DFT results

Q: What does DFT (PBEsol) give for Co3 Ni2 [P4/mmm] (+0.75% biaxial strain in the (110) plane)?
A: The atomic volume is 10 A^3/atom.

Task: estimate the r2SCAN+rVV10 result for As2 Se5 Sn2 [P-3m1] (P-3m1 order with 29% unlike pairs).
Answer: atomic volume 25 A^3/atom

Q: What does r2SCAN+D3(BJ) give for C4H8N2O2Se [P-1] (at 1.5 GPa)?
A: The atomic volume is 9 A^3/atom.

Task: estimate the PET-MAD-S 1.6 (machine-learned potential) result for BiO2 [C2/c] (+2% biaxial strain in the (001) plane).
Answer: atomic volume 15 A^3/atom
In the lab, unstrained BiO2 (C2/c) shows a volume of 13.98 Å³/atom (diffraction).

Task: estimate the DFT-LDA result for Ga8 Ru1 U2 [P4/mmm] (+2.4% uniaxial strain along [001]) (remark: not the ground state; doubtful).
Answer: atomic volume 17 A^3/atom
In experiments on unstrained Ga8 Ru1 U2 (P4/mmm), the volume is 18.53 Å³/atom (diffraction).

Q: What does r2SCAN meta-GGA give for Ba2 In1 P2 [Cmc21]?
A: The atomic volume is 32 A^3/atom.

Task: estimate the HSE06 hybrid DFT result for ordered GaSb0.25As0.75 [Pm].
Answer: atomic volume 24 A^3/atom

Q: What does PET-OMat-S (machine-learned potential) give for Ag2 Cu2 S4 Ti1 [I-42m]?
A: The atomic volume is 20 A^3/atom.

Task: estimate the vdW-DF-cx result for Au4 Pd1 [Immm].
Answer: atomic volume 17 A^3/atom

Q: What does PET-OMat-S (machine-learned potential) give for Cu5 Mg1 Sn1 [P4/mmm]?
A: The atomic volume is 15 A^3/atom.

Q: What does DFT (PBEsol) give for Fe2Pt2PdNi2 [C2/m] (+1% uniaxial strain along [001])?
A: The atomic volume is 13 A^3/atom.

Task: estimate the r2SCAN+SOC result for Hf2 V1 W3 [P4/mmm].
Answer: atomic volume 17 A^3/atom

Q: What does DFT (PBEsol) give for Ni1 Pd1 Sn2 [P4mm] (+1.5% biaxial strain in the (001) plane)?
A: The atomic volume is 18 A^3/atom.

Task: estimate the optB88-vdW result for Cl1 In1 Se1 [P3m1].
Answer: atomic volume 27 A^3/atom

Q: What does vdW-DF3-opt1 give for CsRbOsO4 [I-4]?
A: The atomic volume is 25 A^3/atom.

Q: What does rVV10 give for C8H10N2O3 [Cc] (at 8 GPa) (remark: doubtful: the cell isn't fully relaxed)?
A: The atomic volume is 7 A^3/atom.
In experiments on C8H10N2O3 (Cc) at ambient pressure, the volume is 10.17 Å³/atom (223 K, diffraction).

Q: What does r2SCAN meta-GGA give for C5 Hf1 Nb2 Si2 [R3m]?
A: The atomic volume is 13 A^3/atom.

Q: What does DFT (PBEsol) give for C1 Mn2 [Pnnm]?
A: The atomic volume is 9 A^3/atom.

Q: What does DFT (PBEsol) give for As2 Bi1 O10 Ta1 [Fmm2] (at 8 GPa)?
A: The atomic volume is 11 A^3/atom.

Q: What does DFT (PBEsol) give for Hg2 S6 Se1 Te1 Zn6 [Imm2] (-0.8% biaxial strain in the (001) plane)?
A: The atomic volume is 22 A^3/atom.

Task: estimate the PET-OMat-S+D3(BJ) (machine-learned potential) result for Br2 La2 Sn1 [R-3m].
Answer: atomic volume 35 A^3/atom

Task: estimate the DFT (PBEsol) result for Cu2HgSnS4 [I-42m].
Answer: atomic volume 21 A^3/atom

Q: What does MACE-MPA-0 (machine-learned potential) give for Be1 Cd6 Te7 [R3m]?
A: The atomic volume is 35 A^3/atom.

Q: What does DFT (PBEsol) give for SnGePb4 [P-3m1] (at 2 GPa)?
A: The atomic volume is 35 A^3/atom.

Q: What does optB88-vdW give for hexagonal Li3Sb [P63/mmc] (+3.6% biaxial strain in the (0001) plane)?
A: The atomic volume is 21 A^3/atom.
Measurements on unstrained Li3Sb (P63/mmc) find a volume of 19.88 Å³/atom (diffraction).

Task: estimate the mBEEF result for O2 Pt1 [Pa-3].
Answer: atomic volume 10 A^3/atom

Q: What does EAM (force field) give for Au3 Cu7 [C2/m] (+1.2% uniaxial strain along [100])?
A: The atomic volume is 13 A^3/atom.

Q: What does r2SCAN meta-GGA give for Co4 Ni2 Pd5 Pt1 [P1] (P1 order with 35% unlike pairs)?
A: The atomic volume is 13 A^3/atom.

Task: estimate the r2SCAN+rVV10+SOC result for Al1 Au6 La2 [P-3m1].
Answer: atomic volume 21 A^3/atom

Q: What does DFT (PBEsol) give for MnFeSi2 [Fm-3m]?
A: The atomic volume is 10 A^3/atom.

Task: estimate the r2SCAN meta-GGA result for C2 Co1 Pd5 [C2].
Answer: atomic volume 12 A^3/atom

Task: estimate the sX-LDA result for Ge1 Li2 Ra1 Se4 [I-42m].
Answer: atomic volume 25 A^3/atom